First-principles data

Task: estimate the vdW-DF2 result for GaV4S8 [F-43m].
Answer: atomic volume 19.3 Å^3/atom
When it is measured, the volume is 17.34 Å³/atom (diffraction).

Q: What does r2SCAN+rVV10 give for rock-salt BaS [Fm-3m]?
A: The atomic volume is 32.6 Å^3/atom.
Experiment gives BaS (Fm-3m) a volume of 32.58 Å³/atom (diffraction).

Task: estimate the B3LYP result for SrB6 [Pm-3m].
Answer: atomic volume 10.6 Å^3/atom

Task: estimate the PBE result for L12 NbRh<sub>3</sub>.
Answer: atomic volume 14.7 Å^3/atom
Experimentally, it has a volume of 14.43 Å³/atom (diffraction).

Task: estimate the B3LYP result for C15 HoIr<sub>2</sub>.
Answer: atomic volume 18.2 Å^3/atom
Measurements on HoIr2 (Fd-3m) find a volume of 17.60 Å³/atom (diffraction).

Q: What does HSE06 give for monoclinic MoO<sub>2</sub>?
A: The atomic volume is 10.9 Å^3/atom.
In the lab, MoO2 (P21/c) shows a volume of 10.83 Å³/atom (diffraction).

Q: What does optB88-vdW give for the cesium bismuth telluride CsBi<sub>4</sub>Te<sub>6</sub> [C2/m]?
A: The atomic volume is 37.9 Å^3/atom.
Experimentally, it has a volume of 36.49 Å³/atom (293 K, diffraction).

Q: What does vdW-DF3-opt2 give for monoclinic WO<sub>2</sub> [P2<sub>1</sub>/c]?
A: The atomic volume is 11.2 Å^3/atom.
In the lab, WO2 (P21/c) shows a volume of 11.09 Å³/atom (diffraction).